Simulation summary

As measured, InP (P63mc) has a band gap of 1.42 eV (nanostructure, 300 K, photoluminescence). Calculations on WZ InP with LDA yield a theoretical minimum direct band gap of 0.662 eV.
Calculations on jadeite (AlNaSi2O6) (C2/c) ((001)-plane biaxial strain: +0.75%) with HSE06@PBE yield a theoretical minimum direct band gap of 7.336 eV.
With HSE06, we obtain for TiZrBa2O6 (P4/mmm) a theoretical minimum direct band gap of 3.528 eV.
Calculations on TaLuO4 (P-4m2) with HSE06@PBE yield a theoretical minimum direct band gap of 5.033 eV.
With GLLB-SC, we obtain for GeSi5 (Imm2) (+1% [001] uniaxial strain) a theoretical minimum direct band gap of 1.467 eV.
With WC, we obtain for In2CuAgS4 (I-4) (remark: doubtful: the gap is so narrow that the bands may be crossed or inverted) a theoretical minimum direct band gap of 0.034 eV.
In experiments on ScLaO3 (Pnma), the band gap is 6.0 eV (onset of optical conductivity). Calculations on cubic perovskite ScLaO3 (Pm-3m) with GW (G0W0 from PBE) yield a theoretical minimum direct band gap of 3.849 eV.
Calculations on Al2AsSb (P-4m2) (-3% [100] uniaxial strain) with rVV10 yield a theoretical minimum direct band gap of 0.486 eV.
When TaScBa2O6 (Fm-3m) is measured, the band gap is 4.66 eV (powder, diffuse reflectance). With HSE03, we obtain for TaScBa2O6 (P4/mmm) a theoretical minimum direct band gap of 2.264 eV.
Calculations on GaAlIn2N4 (Pm) with HSE06@PBE yield a theoretical minimum direct band gap of 1.620 eV.
Calculations on HfZrGe2O8 (I-4) (+2.25% biaxial strain in the (100) plane) with HSE06@PBE yield a theoretical minimum direct band gap of 5.997 eV.
With HSE06@PBE, we obtain for AlB7N8 (P-6m2) (at 3 GPa) a theoretical minimum direct band gap of 3.774 eV.
Calculations on Si7Ge (Cm) with rSCAN yield a theoretical minimum direct band gap of 0.906 eV.
With PBE0, we obtain for diopside (MgCaSi2O6) a theoretical minimum direct band gap of 7.756 eV.
With GW (G0W0 from LDA), we obtain for Al3P2As (P3m1) a theoretical minimum direct band gap of 2.787 eV.
With HSE06, we obtain for Hg2CdSe3 (Cm) a theoretical minimum direct band gap of 0.384 eV.